First-principles data

Within GFN1-xTB (tight binding), Ti$_4$VCN$_4$ (Immm, no. 71) (under biaxial strain of -1.5% in the (001) plane, other dimensions fixed) is found to have a strain energy E$_s$ of 6.621 meV atom⁻¹ and a mean in-plane stress (negative in compression) of -9.547 GPa. Within PBE+D3(BJ), Al$_2$SSe$_2$ (P3m1, no. 156) (under 3 GPa) (remark: doubtful: the gap is so narrow that the bands may be inverted) is found to have a hole eff. mass (directional harmonic avg.) of 0.432 mₑ. Hf$_2$GeSiO$_8$ (Imm2, no. 44) was studied in revTPSS, where its hole eff. mass (directional harmonic avg.) equals 1.685 mₑ. Within Vashishta (force field), 14H-SiC (P3m1, no. 156) (-1.5% equibiaxial strain in (10$\bar{1}$0)) is found to have a strain energy E$_s$ of 6.457 meV atom⁻¹ and a mean in-plane stress (negative in compression) of -6.786 GPa. When CoPdO2 (R-3m) is measured, a = 2.83, c = 17.743 Å (delafossite). delafossite CoPdO$_2$ was studied in DFT (PBEsol), where its density equals 8.137 g/cc, its mean distance to the closest neighbouring atom equals 2.062 Å, its lattice parameter a equals 2.732 Å, its lattice constant c equals 18.69 Å and its Pd-site bond length averaged over the 6 nearest neighbours equals 2.632 Å. SrCaTi$_2$O$_6$ (Imm2, no. 44) was studied in SevenNet-l3i5 (machine-learned potential), where its cell volume per atom equals 11.9 Å^3/atom. Within DFT (PBE), LaAsS$_3$ (P2$_1$/m, no. 11) is found to have a formation enthalpy of -1.16 eV/atom. MnFe$_4$B$_2$Si (I4/mcm, no. 140) was studied in DFT (PBE), where its cell volume per atom equals 9.8 Å^3/atom. In the lab, unstrained InGaO3 (P63/mmc) shows a volume of 11.42 Å³/atom (diffraction). InGaO$_3$ (R32, no. 155) (-1.5% equibiaxial strain in (10$\bar{1}$0)) was studied in DFT (PBE), where its cell volume per atom equals 11.5 Å^3/atom. When unstrained AgInTe2 (I-42d) is measured, the volume is 33.02 Å³/atom (diffraction). Within PET-OMAD-S (machine-learned potential), AgInTe$_2$ (R3m, no. 160) (-0.8% equibiaxial strain in (11$\bar{2}$0)) is found to have a cell volume per atom of 26.3 Å^3/atom. HfCr$_3$N$_4$ (Pm$\bar{3}$m, no. 221) was studied in DFT (PBEsol) (remark: not the ground state), where its lowest ω$_{opt}$(Γ) (< 0 if imaginary) equals 132.6 1/cm. GeSi$_5$C$_5$Sn (Pm, no. 6) was studied in DFT (PBEsol), where its shortest Ge–neighbor distance in the first coordination shell equals 2.211 Å and its longest Ge–X distance (X = first-shell neighbor) equals 2.474 Å. Within DFT (r2SCAN), Ga$_2$NCl (P3m1, no. 156) (remark: doubtful: it includes the strain energy of another functional's geometry) is found to have a formation enthalpy of -0.37 eV/atom. Within DFT (r2SCAN), FeSb2 (I4/mcm) (remark: not the ground state) is found to have a DOS within ~0.2 eV of E$_F$ of 0.484 states/eV per atom, a near-E$_F$ spin polarization of -14.23 % and a max. atomic spin moment m$_s$ of 2.604 Bohr magnetons. Within mBJ, delafossite AgTaN2 (R-3m) is found to have a hole eff. mass (directional harmonic avg.) of 0.427 mₑ. MnZnTiO$_4$ (Imma, no. 74) was studied in DFT (PBE), where its DOS within ~0.4 eV of E$_F$ equals 0.319 states/eV per atom, its near-E$_F$ spin polarization equals 47.55 % and its max. atomic spin moment m$_s$ equals 3.836 Bohr magnetons. Within r²SCAN+D3(BJ), Al2PAs (P3m1) is found to have a m$_e$* of 0.37 mₑ. PbAl2ZrO6 (P4/mmm) was studied in TPSS, where its calculated smallest direct gap equals 2.765 eV. In the lab, unstrained BaTiO3 (P4mm) shows a band gap of 3.1 eV (single crystal). tetragonal BaTiO3 (P4mm) (on the lattice of PbTiO3) was studied in hybrid DFT (HSE06), where its calculated energy gap equals 3.32 eV. LiPbN (P4$_2$/mmc, no. 131) (under 6 GPa) was studied in DFT (PBE), where its lowest ω$_{opt}$(Γ) (< 0 if imaginary) equals -78.21 1/cm. SnGeO$_4$ (P2$_1$/c, no. 14) (+0.5% equibiaxial strain in (001)) was studied in DFT (PBEsol), where its longest Ge–X distance (X = first-shell neighbor) equals 1.965 Å and its ε$_⊥$ (normal to the (001) plane) equals -0.367 %. Within BLYP+D3, spinel ZnIn$_2$O$_4$ is found to have a calculated smallest direct gap of 1.226 eV. Nb$_3$IrSi$_4$ (Pm, no. 6) was studied in DFT (LDA), where its cell volume per atom equals 14.6 Å^3/atom. A 2D sheet of InSbSeTe$_2$ was studied in DFT (r2SCAN), where its hole eff. mass (directional harmonic avg.) equals 0.363 mₑ.